DFT results

1. Ti2Pb3C3Sn2 (space group P3m1): PBE near-Fermi-level density of states (DOS, window half-width ≈ 0.2 eV) 0.727 states/eV per atom, spin polarization ratio near the Fermi energy 25.43 %, maximum atom-resolved spin moment 1.015 Bohr magnetons
2. GaAgPtIn (space group F-43m, no. 216): r2SCAN (remark: doubtful) near-Fermi-level density of states (DOS, window half-width ≈ 0.2 eV) 0.289 states/eV per atom
3. MoHfK2O6 (space group P4/mmm, no. 123): revTPSS near-Fermi-level density of states (DOS, window half-width ≈ 0.2 eV) 0.105 states/eV per atom
4. tin monoselenide (SnSe) (space group P6_3/mmc, no. 194): r2SCAN (remark: doubtful) near-Fermi-level density of states (DOS, window half-width ≈ 0.2 eV) 0.147 states/eV per atom
5. Os2ReYSi2 (space group Cmmm, no. 65), at p = 1.5 GPa: PBE near-Fermi-level density of states (DOS, window half-width ≈ 0.2 eV) 0.711 states/eV per atom
6. InAuS2, two-dimensional crystal: PW91 (remark: doubtful) near-Fermi-level density of states (DOS, window half-width ≈ 0.2 eV) 0.125 states/eV per atom
7. Ba2TiNbO6 (space group P4/mmm): PBE near-Fermi-level density of states (DOS, window half-width ≈ 0.2 eV) 0.214 states/eV per atom
8. Ge3Si2C (space group Imm2), at 15 GPa: PBEsol near-Fermi-level density of states (DOS, window half-width ≈ 0.2 eV) 0.120 states/eV per atom
9. NiPtFe2 (space group Pmmm, no. 47), (001) biaxial strain, ε = +3%: PBEsol near-Fermi-level density of states (DOS, window half-width ≈ 0.2 eV) 0.682 states/eV per atom, avg. Fermi velocity v_F 3.884 10⁵ m/s, spin polarization ratio near the Fermi energy -49.01 %, maximum atom-resolved spin moment 2.761 Bohr magnetons, E_strain 28.45 meV atom⁻¹, average of the two in-plane principal stresses (tension taken as positive) 12.02 GPa
10. LiSbTa2N4 (space group I-4m2): PBEsol near-Fermi-level density of states (DOS, window half-width ≈ 0.2 eV) 0.302 states/eV per atom
11. ordered Zr0.5Ti0.5N (space group P4/mmm, no. 123): r2SCAN near-Fermi-level density of states (DOS, window half-width ≈ 0.2 eV) 0.412 states/eV per atom, avg. Fermi velocity v_F 7.395 10⁵ m/s
12. nickel (Ni): r2SCAN near-Fermi-level density of states (DOS, window half-width ≈ 0.2 eV) 1.264 states/eV per atom, avg. Fermi velocity v_F 3.462 10⁵ m/s, spin polarization ratio near the Fermi energy -77.62 %, maximum atom-resolved spin moment 0.759 Bohr magnetons [experiment: ordered moment 0.62 μB (for Ni, neutron scattering)]
13. Ti4HgPbC2 (space group P-6m2), +1% biaxial strain in the (11-20) plane: r2SCAN+rVV10 near-Fermi-level density of states (DOS, window half-width ≈ 0.2 eV) 0.358 states/eV per atom
14. beta1-ZnPd, -2% [100] uniaxial strain: PBE near-Fermi-level density of states (DOS, window half-width ≈ 0.2 eV) 0.219 states/eV per atom, avg. Fermi velocity v_F 10.79 10⁵ m/s, E_strain 2.839 meV atom⁻¹, uniaxial stress (+ tensile, − compressive) -2.980 GPa
15. Al4Ba (space group I4/mmm, no. 139): PBE+SOC near-Fermi-level density of states (DOS, window half-width ≈ 0.2 eV) 0.265 states/eV per atom
16. VYO2Se2 (space group P-4m2, no. 115): SCAN near-Fermi-level density of states (DOS, window half-width ≈ 0.2 eV) 0.799 states/eV per atom